Calculated properties

Within MACE-MPA-0 (machine-learned potential), Cd4STe4Zn in #8 is found to have a mean atomic volume of 32.9 Å^3/atom.
Within SevenNet-l3i5 (machine-learned potential), Li3O4Re in #121 (at p = 10 GPa) is found to have a mean atomic volume of 9.8 Å^3/atom.
Within EDIP (force field), open-framework Si (Si24) (under biaxial strain of -0.5% in the (010) plane) is found to have a mean atomic volume of 22.2 Å^3/atom. As measured, unstrained Si (Fd-3m) has a volume of 20.02 Å³/atom (298 K, diffraction).
Within TM, AgH3IN in #11 is found to have a mean atomic volume of 15.1 Å^3/atom.
Within PBEsol+D3(BJ), hcp Ar (at p = 4 GPa) is found to have a mean atomic volume of 24.8 Å^3/atom.
Within SCAN, GeIrPt in #216 is found to have a mean atomic volume of 15.5 Å^3/atom.
alpha-cristobalite AlO4P was studied in PET-MAD-S 1.6 (machine-learned potential), where its mean atomic volume equals 14.7 Å^3/atom. Experiment gives AlO4P (P3221) a volume of 12.88 Å³/atom (298 K, diffraction).
Within MS1, CsIrS2 in #164 is found to have a mean atomic volume of 22.9 Å^3/atom.
Within PBEsol, Ac2O4Zn in #139 is found to have a mean atomic volume of 14.6 Å^3/atom.
Within mBEEF, AlB2-type MgB2 in P6/mmm (+1.5% uniaxial strain along [11-20]) is found to have a mean atomic volume of 9.5 Å^3/atom. In experiments on unstrained MgB2 (P6/mmm), the volume is 9.68 Å³/atom (diffraction).
Within BLYP, beta1-AlCu3 in #225 (ε_[111] = -1.5%, uniaxial) is found to have a mean atomic volume of 12.9 Å^3/atom.
Within r2SCAN, Cd4HgS6Zn in #156 is found to have a mean atomic volume of 24.5 Å^3/atom.
Within PBEsol, AgHg2BSe4 in I-4 is found to have a mean atomic volume of 23.5 Å^3/atom.
Within PBEsol, Ga4PSb3 in #8 (under biaxial strain of -2.4% in the (001) plane) is found to have a mean atomic volume of 25.4 Å^3/atom.
Within HSE06+D3(BJ), AsBrSe in #11 is found to have a mean atomic volume of 25.2 Å^3/atom.
Within PET-OMAD-S (machine-learned potential), Cu2SnTe3 in #44 (under biaxial strain of +2% in the (010) plane) is found to have a mean atomic volume of 28.8 Å^3/atom.